Simulation summary

TlSmSe2 (R-3m) by r2SCAN+rVV10 (remark: without LO-TO splitting) -> ω_max(Γ) 163 cm-1
Mg14FeAlO16 (Pmmm) by r2SCAN+U (remark: has imaginary modes; without LO-TO splitting) -> ω_max(Γ) 688 cm-1
BaLa2IrO6(O2) (P2/m) by r²SCAN (remark: without LO-TO splitting) -> ω_max(Γ) 906 cm-1
GaZrMoO6 (P4_2nm) by r2SCAN+U (remark: without LO-TO splitting) -> ω_max(Γ) 818 cm-1
BiAlO3 (Pmc2_1) by r²SCAN (remark: without LO-TO splitting) -> ω_max(Γ) 754 cm-1
Cu2MnGeS4 (Pmn2_1) by r²SCAN (remark: without LO-TO splitting) -> ω_max(Γ) 383 cm-1 [observed: highest zone-centre phonon = 408 cm⁻¹ (Raman)]
SrVF6 (P-1) by r2SCAN+U (remark: without LO-TO splitting) -> ω_max(Γ) 631 cm-1
IrWO6 (P21/c) by r²SCAN (remark: without LO-TO splitting) -> ω_max(Γ) 1010 cm-1
ferroelectric Sn2P2S6 by r²SCAN (remark: without LO-TO splitting) -> ω_max(Γ) 609 cm-1
BaP2 (P2_1/c) by r2SCAN+rVV10 (remark: without LO-TO splitting) -> ω_max(Γ) 424 cm-1
MgGeIrO6 (P-31c) by r²SCAN (remark: without LO-TO splitting) -> ω_max(Γ) 724 cm-1
goethite (FeO(OH)) (Pnma) by r2SCAN+U (remark: without LO-TO splitting) -> ω_max(Γ) 3349 cm-1 [observed: highest zone-centre phonon = 3130 cm⁻¹ (powder, infrared)]